Computed values

| compound | symmetry | functional | remark | result | experimental value |
|---|---|---|---|---|---|
| La4Zn3Sb8 | No. 121 | r2SCAN+rVV10 | - | lanthanum 5d density of states at the Fermi energy per eV per lanthanum atom 0.29; lanthanum 4f density of states at the Fermi energy per eV per lanthanum atom 0.069; zinc 3d density of states at the Fermi energy per eV per zinc atom 0.003; antimony 5s density of states at the Fermi energy per eV per antimony atom 0.018; antimony 5p density of states at the Fermi energy per eV per antimony atom 0.13 | - |
| ErRhGe | No. 62 | DFT-r2SCAN | - | number of electrons in occupied 4p states per Ge atom 2.9; DOS-weighted average of E − EF over occupied Ge 4p states -3.25 eV | - |
| Ba2NiPdIn4 | No. 38 | DFT-r2SCAN | - | nearest-neighbour Ni–In distance 2.66 Å; nearest-neighbour Pd–In distance 2.79 Å; nearest-neighbour Ba–Ni distance 3.20 Å; nearest-neighbour Ba–Pd distance 3.23 Å | - |
| Sr3Pd2 | No. 127 | DFT-r2SCAN | - | real part of the dielectric constant at a wavelength of 633 nm -3.1; imaginary dielectric function ε2(633 nm) 13 | - |
| KLiThS3 | No. 63 | r2SCAN+rVV10 | - | K/G 1.73; longitudinal elastic wave velocity (vl) 3.81 km/s; transverse wave speed cT 2.17 km/s; average sound speed v_avg 2.42 km/s; θD 245 K; minimum lattice thermal conductivity 0.53 W m-1 K-1 | - |
| HgC10N2H8Br2 | No. 65 | r2SCAN+rVV10 | - | conduction-band effective mass 2.90 mₑ | - |
| SrCaOTe | No. 129 | r2SCAN + spin-orbit coupling | - | band gap Eg including spin-orbit coupling (r2SCAN) 2.06 eV | - |
| Ba2TeSe | No. 123 | r2SCAN + spin-orbit coupling | - | hole-band spin splitting 0.00 meV; spin-splitting parameter α of the valence band 0.00 eV Å; conduction-band spin splitting Δc 0.00 meV; spin-splitting coefficient αCB 0.00 eV Å | - |
| (C2H10N2)Br2 | C2/m | r2SCAN+rVV10 shifted to the HSE06 gap | - | index of refraction at 589 nm along a principal axis tilted 27° from a 1.68; refractive index along the b axis at 589 nm 1.71; principal index of refraction at λ = 589 nm with vibration direction 16° from c 1.72 | - |
| Cs3Hg2SnBr9 | P-3m1 | r2SCAN+rVV10 | - | ⟨V_Bader⟩(Cs) 40.9 Å³; ⟨V_Bader⟩(Hg) 21.0 Å³; ⟨V_Bader⟩(Sn) 20.1 Å³; ⟨V_Bader⟩(Br) 38.1 Å³ | - |
| MgNi3Al9 | No. 12 | DFT-r2SCAN | metallic, and in good metals electrons carry most of the heat | K/G 1.76; longitudinal elastic wave velocity (vl) 7.27 km/s; transverse wave speed cT 4.13 km/s; average sound speed v_avg 4.59 km/s; θD 560 K; minimum lattice thermal conductivity 1.5 W m-1 K-1 | - |
| Sc3Au2Zn4 | No. 12 | DFT-r2SCAN | - | bulk resistivity times mean free path along the axis where the product is largest 20.7 ×10⁻¹⁶ Ω m² | - |
| BaMnO3 | P63cm | r2SCAN+U | - | V/N 13.8 Å3/atom | volume = 13.46 Å³/atom (diffraction) |
| Rb2CuTaS4 | Fddd | r2SCAN+rVV10 | - | number of electrons in occupied 4p states per Rb atom 6.0; occupied Rb 4p band centre relative to the VBM -10.55 eV; number of electrons in occupied 3d states per Cu atom 9.7; occupied Cu 3d band centre relative to the VBM -1.71 eV; number of electrons in occupied 5d states per Ta atom 3.8; number of electrons in occupied 3p states per S atom 4.8 | - |
| K3Fe(CN)6 | P21/c | DFT-r2SCAN | - | density of states effective mass for electrons 21 mₑ; effective density of states in the conduction band at 300 K 2.5e+21 per cm³; energy of the next same-spin conduction band above the lowest conduction band 0.00 eV; valence band DOS mass 23 mₑ; hole effective density of states (Nv) at 300 K 2.8e+21 per cm³; energy separation to the next valence band of the same spin 0.00 eV | - |
| Sb2AsP | Pm | r2SCAN+rVV10 | - | CIELAB lightness L* 84; CIELAB a* 1; CIE b* -4; CIELAB chroma C* 4 | - |